DFT results

Compound, Space group, System, Theory, Remark, Result, measured
MgZn2In2O6, R3m, -, PBEsol, -, heat of formation -1.7 eV/atom, -
Hf3Mn2Pd, P4/mmm, -, PBEsol, -, elastic stiffness c33 288.5 GPa; elastic stiffness c44 46.81 GPa; polycrystalline Poisson's ratio ν (Hill average) 0.333; longitudinal wave velocity of the polycrystalline aggregate 4.496 km/s; isotropic aggregate VS 2.250 km/s; θD from the mean sound velocity 298.5 K, -
RhAg4, I4/m, -, HISS, -, wavenumber of the lowest-lying optical phonon at the Brillouin zone centre (negative if imaginary) 105.1 cm-1, -
Mg4Bi2O, I4/mmm, -, PBEsol, -, heat of formation -0.9 eV/atom, -
Cd7S4Se3, R3m, -, r²SCAN, -, "calculated direct gap Eg,dir 1.130 eV", -
Ba2Ag, I4/mmm, -, PET-OMAD-S (machine-learned potential), -, V/N 41 Å3/atom, -
Ru3InSi2, P4/mmm, -, HSE06, -, calculated band gap 0.0 eV, -
Sn2Ge5Si, P3m1, -1.5% uniaxial strain along [0001], GFN1-xTB (tight binding), -, V/N 26 Å3/atom, -
Sr2Ir2AlSi, P4mm, -, HSE06, -, B0 45 GPa, -
O1-NiO2, -, +0.75% [1-100] uniaxial strain, HSE06+D3(BJ), -, calculated band gap 2.3 eV, -
WIr, P4/mmm, -, r²SCAN, -, cell parameter a 2.757 Å; lattice constant c 3.916 Å; ρ_calc 20.98 g/cm^3; mean nearest-neighbour distance 2.757 Å, -
NbWO4, P2/m, -, LDA, doubtful: it includes the strain energy of another functional's geometry, heat of formation -2.2 eV/atom, -
Sc4InAl, P-6m2, -, LAK, -, density of electronic states g(E) within roughly 0.2 eV on either side of the Fermi level 1.222 states/eV per atom, -
LaIrCu, Imma, -, MACE-MPA-0 (machine-learned potential), -, Hill shear modulus 27.28 GPa; VRH Young's modulus 75.73 GPa; polycrystalline Poisson's ratio ν (Hill average) 0.388; longitudinal wave velocity of the polycrystalline aggregate 3.574 km/s; isotropic aggregate VS 1.528 km/s; θD from the mean sound velocity 193.7 K, -
SrRu2GeAs, I4mm, "+3% biaxial strain in (001), no Poisson relaxation", PET-OMat-S (machine-learned potential), -, wavenumber of the lowest-lying optical phonon at the Brillouin zone centre (negative if imaginary) 93.00 cm-1, -
SrTiPt, P4/nmm, at the lattice parameters of SrHfPt, PBEsol, -, electron-phonon resistivity at 300 K 32 μΩ·cm, -
ZrTiGeS6, P3m1, -, rVV10, without LO-TO splitting, ω_max(Γ) 364 cm-1, -
W2N, P63/mmc, -, PET-MAD-S 1.6 (machine-learned potential), without LO-TO splitting, ω_max(Γ) 530 cm-1, -
rock-salt InN, -, biaxially strained by -1.6% in the (110) plane, rSCAN, -, V/N 12 Å3/atom, unstrained InN (P63mc): volume = 15.39 Å³/atom (diffraction)
Au2SnBi2, P21/m, -, HSE06, -, V/N 27 Å3/atom, -
Zn4AsPN6, Cm, biaxially strained by +1% in the (010) plane, PBEsol, -, static dielectric constant κ 11, -
Nb3Rh, Fm-3m, -, HISS, -, wavenumber of the lowest-lying optical phonon at the Brillouin zone centre (negative if imaginary) 180.9 cm-1, -
Y3RhAl3Sn2, P-62m, -, r²SCAN, -, density of electronic states g(E) within roughly 0.2 eV on either side of the Fermi level 0.267 states/eV per atom, -
chalcopyrite AgGaSe2, I-42d, +0.8% uniaxial strain along [110], DD-r²SCANH, -, calculated band gap 1.6 eV, unstrained AgGaSe2 (I-42d): band gap = 1.83 eV